Q: What does DFT (r2SCAN) give for CaIn₂Ir₂ in I4/mmm (+3% uniaxial strain along [001])?
A: The cell parameter a is 4.358 Å, the length of lattice vector c is 11.46 Å, the density ρ is 9.979 g/cm³, the nearest-neighbor distance averaged over all atoms is 2.732 Å, the smallest first-neighbour distance of iridium is 2.441 Å and the maximum first-shell bond length around iridium is 2.730 Å.

Q: What does hybrid DFT (HSE06) give for BiCsInK in R3m (at 0.5 GPa)?
A: The volume change is -4.580 %.

Task: estimate the hybrid DFT (HSE06) result for CoCu₄Ru₃ in P4mm (remark: doubtful: it includes the strain energy of another functional's geometry).
Answer: ΔE_f 0.3 eV/atom

Q: What does r2SCAN+D3(BJ) give for C₄H₁₂Cl₂PtS₂ in P2₁/c (at 0.5 GPa)?
A: The computed VBM–CBM gap is 2.8 eV.

Task: estimate the hybrid DFT (HSE06) result for FeSc₂V₃ in P6₃/mmc (on the lattice of Sc2Mn3Fe).
Answer: computed VBM–CBM gap 0.0 eV

Q: What does HSE06+BSE give for CsF₆InZn in P312?
A: The binding energy of the first direct exciton is 2.027 eV, the first bright exciton energy E_X is 5.382 eV and the index of refraction n at a wavelength of 589 nm accounting for electron-hole attraction is 1.523.

Q: What does DFT (PBEsol) give for Co₂Ni₄PdRu in Pmmm?
A: The ΔE_f is 0.1 eV/atom.

Task: estimate the hybrid DFT (HSE06) result for AgMgPS2O2 in C2.
Answer: density ρ 3.218 g/cm³, nearest-neighbor distance averaged over all atoms 1.874 Å, cell parameter a 7.620 Å, cell parameter along the b axis 8.554 Å, length of lattice vector c 5.336 Å and conventional unit cell angle β 129.7 °

Q: What does DFT (r2SCAN) give for Sc₂Se₆Sn₃ in P-31m?
A: The density ρ is 5.019 g/cm³, the nearest-neighbor distance averaged over all atoms is 2.820 Å, the cell parameter a is 6.992 Å, the length of lattice vector c is 7.188 Å and the average distance from the Sc site to its 6 nearest neighbors is 2.754 Å.

Q: What does DFT (PBEsol) give for HfMnO₉Sr₃Ti in P3m1?
A: The ΔE_f is -3.1 eV/atom.

Task: estimate the DFT (PBE) result for Bi₂Cr₂FeTi₂ in I4/m.
Answer: ΔE_f 0.1 eV/atom

Q: What does DFT (PBEsol) give for Cu₂Se₂Sr in C2/c (remark: doubtful)?
A: The average ε_∞ is 8.727 and the mean long-wavelength refractive index is 2.954.

Task: estimate the DFT (r2SCAN) result for BaCaMn₄P₄ in Pm.
Answer: net magnetization 1.6 μB/atom

Task: estimate the PBEsol+DMFT result for CoGe₂Ir in P2₁.
Answer: maximum PM-phase persistent d-shell moment 0.139 μB, largest instantaneous d-electron local moment 1.367 μB and quasiparticle mass enhancement 1.267

Q: What does DFT (PBEsol) give for Cd₃STe₂ in Imm2?
A: The compression modulus is 47 GPa.

Task: estimate the MACE-MPA-0 (machine-learned potential) result for Al₄As₄TeZn in R3m.
Answer: cell volume per atom 24 Å³/atom

Task: estimate the DFT (LDA) result for C3H6NSb in C2/c (at 3 GPa).
Answer: computed smallest direct gap 3.304 eV

Task: estimate the rev-vdW-DF2 result for Mo₄S₆SeTe in Pm.
Answer: electron band mass 0.64 mₑ

Task: estimate the BEEF-vdW result for 6R-Se₂Ta in R3m (+0.5% biaxial strain in the (0001) plane).
Answer: density of states N(E) averaged over approximately E_F ± 0.2 eV 0.637 states/eV per atom

Task: estimate the GFN1-xTB (tight binding) result for O₅Ti₄ in I4/m (+2% biaxial strain in the (100) plane).
Answer: density of states N(E) averaged over approximately E_F ± 0.2 eV 2.150 states/eV per atom, strain-induced change in total energy 1.711 meV atom⁻¹ and mean in-plane stress (negative in compression) 1.468 GPa

Q: What does DFT (r2SCAN) give for Al₃In₅PSb₇ in Pmm2 (on the lattice of Ga5Al3PSb7)?
A: The nearest-neighbor distance averaged over all atoms is 2.568 Å and the average distance from the In site to its 4 nearest neighbors is 2.680 Å.

Task: estimate the r2SCAN+D3(BJ) result for Kr in Fm-3m.
Answer: cell volume per atom 46 Å³/atom

Q: What does vdW-DF-cx give for Fe₃Pd₅ in Cmmm (spins ferromagnetic)?
A: The density of states N(E) averaged over approximately E_F ± 0.4 eV is 0.885 states/eV per atom, the electron spin polarization in an energy window around E_F is -64.17 % and the maximum spin magnetic moment on a single atom is 3.181 μB.

Q: What does PET-OMAD-S+D3(BJ) (machine-learned potential) give for C10H12N2O8S2 in P-1 (at 1 GPa) (remark: without LO-TO splitting)?
A: The top zone-centre optical mode is 3168 cm-1.

Q: What does PET-OMat-S (machine-learned potential) give for Co₆FeV in P-6m2?
A: The compression modulus is 169 GPa.

Q: What does HSE06+D3(BJ) give for Se₄Te₂W₃ in P3m1 (at 3 GPa)?
A: The computed VBM–CBM gap is 1.2 eV.

Q: What does DFT (PBEsol) give for CaBi2O4 in Fd-3m?
A: The density ρ is 7.155 g/cm³, the nearest-neighbor distance averaged over all atoms is 2.309 Å, the cell parameter a is 9.897 Å and the average distance from the Bi site to its 6 nearest neighbors is 2.402 Å.

Q: What does PET-OMAD-S (machine-learned potential) give for AsGa₄In₃P₆ in R3m?
A: The ΔE_f is -0.3 eV/atom.

Task: estimate the hybrid DFT (HSE06) result for Mg₂STe in Cm.
Answer: energy per atom referenced to the I-42d atomic arrangement 40.93 meV atom⁻¹

In the lab, Ba2BiTaO6 (R-3) shows a band gap of 3.2 eV (film, 40 nm, optical absorption).
Q: What does evGW0@PBEsol give for Ba2BiTaO6 in R-3?
A: The computed smallest direct gap is 3.728 eV and the median of the optical transition energies is 8.095 eV.

Task: estimate the DFT (r2SCAN) result for NiMo2Si2 in C2/m (-1% uniaxial strain along [001]).
Answer: density of states N(E) averaged over approximately E_F ± 0.2 eV 0.456 states/eV per atom, strain-induced change in total energy 0.978 meV atom⁻¹ and axial stress under uniaxial loading (tensile positive) -2.118 GPa

Task: estimate the hybrid DFT (HSE06) result for PbZrO3 in R3c.
Answer: median of the optical transition energies 7.446 eV